Computed values

Compound	Space group	Method	Calculated electronic band gap [eV]	experimental value
Bi2STe2	R3m	GLLB-SC	1.20	Bi2STe2 (R-3m): band gap 0.22 eV (polycrystal, from the Seebeck coefficient against temperature)